r2SCAN gives Ge5Si9 (C2) (biaxially strained by +1.6% in the (001) plane, cell otherwise fixed) a calculated band gap of 0.64 eV. HSE06 predicts that a 2D form of HfSSe has a calculated band gap of 1.36 eV. PBEsol gives CoHSe2 (Cmcm) (with the lattice vectors of HFeSe2) a calculated band gap of 0.00 eV. revPBE predicts that ScVMo2 (P2/m) (-1.5% biaxial strain in the (010) plane) has a calculated band gap of 0.00 eV. HSE06 predicts that a sheet of ScGe2SbSe5 (+3% biaxial strain in its plane) has a calculated band gap of 0.93 eV. LDA predicts that FeO3Sb (R3m) (under uniaxial strain of +3% in the [1-100] direction) has a calculated band gap of 0.00 eV. When unstrained AgAlTe2 (I-42d) is measured, the band gap is 2.3 eV. PBE+D3 gives chalcopyrite AgAlTe2 (under uniaxial strain of +3% in the [100] direction, other dimensions fixed) a calculated band gap of 1.16 eV. PBEsol predicts that antiperovskite Ca3NSb has a calculated band gap of 0.33 eV. LDA gives GeSb8Si3Zn4 (P-4) a calculated band gap of 0.15 eV. HSE06@PBE predicts that ordered Al0.5Ga0.5N (R-3m) has a calculated band gap of 3.36 eV. Experiment gives CaO3Ti (Pnma) a band gap of 3.5 eV (approximate value). GW (G0W0 from LDA) predicts that cubic CaO3Ti has a calculated band gap of 3.48 eV. Measurements on CdGa2O4 (Fd-3m) find a band gap of 3.5 eV (powder, diffuse reflectance). PBE0@PBE gives spinel CdGa2O4 (Fd-3m) a calculated band gap of 3.77 eV. rVV10 gives GeIn3S7Sb (P3m1) a calculated band gap of 0.54 eV. PBE0 gives As2Ga3P (I-4m2) a calculated band gap of 2.08 eV. r2SCAN predicts that CK4MoO6 (C2) has a calculated band gap of 0.83 eV. PBEsol gives In3Ni2Pd (Cmmm) (biaxial ε∥ = +2%, (001) plane) a calculated band gap of 0.00 eV.